Computed values

## Cs6K2Au5Br3 (P4/mmm)
r2SCAN+rVV10 results
magnetization M: 0.00 Bohr magnetons per atom

## LaNb3O9 (P212121), (101) surface plane
DFT (r2SCAN) results
specific surface energy: 1.01 J/m2

## VCoAs (Pnma)
DFT (r2SCAN) results
magnetization M: 0.00 Bohr magnetons per atom

## LiLa2MoO6 (P21/c)
r2SCAN+U results
B0: 102 GPa

## Hf3Si4Se (I-4m2), (001) surface
DFT (r2SCAN) results
specific surface energy: 0.22 J/m2

## Co2RuAl3 (P-3m1)
DFT (r2SCAN) results
B0: 205 GPa

## Sr2Sc2O5 (C2/m), H at an interstitial site (H(i))
r2SCAN, against HSE06's band edges results
donor energy level below the bottom of the conduction band: 1.83 eV
distance of the deepest charge transition level from the closer band edge: 1.83 eV
EA − EV: 3.43 eV
H⁺ interstitial formation energy at the top of the valence band (chemical potential from H2 gas): -2.01 eV

## GdNiO3 (gadolinium nickelate) (Pnma)
DFT (r2SCAN) results
remark: the magnetic order is undecided
largest local moment: 6.86 μ_B
magnetic polarization J: 1.74 T
min(E_non-FM) − EFM: 0.0 meV per magnetic atom
expt.: saturation moment per atom = 1.5 μB (powder, in a saturating field, 2 K, magnetization to 14 T)

## Cu3S2 (R-3m)
DFT (r2SCAN) results
Young's modulus (Y): 62 GPa

## Cs2NaYH3F3 (R3m)
hybrid DFT (HSE06) results
computed Eg (direct): 5.26 eV
computed band gap with SOC: 5.23 eV

## NaGdZn6V16O48 (P1), (101) surface plane
DFT (r2SCAN) results
specific surface energy: 0.62 J/m2

## BiMg2GaO6 (R3)
hybrid DFT (HSE06) results
V/N: 11.0 Å³ per atom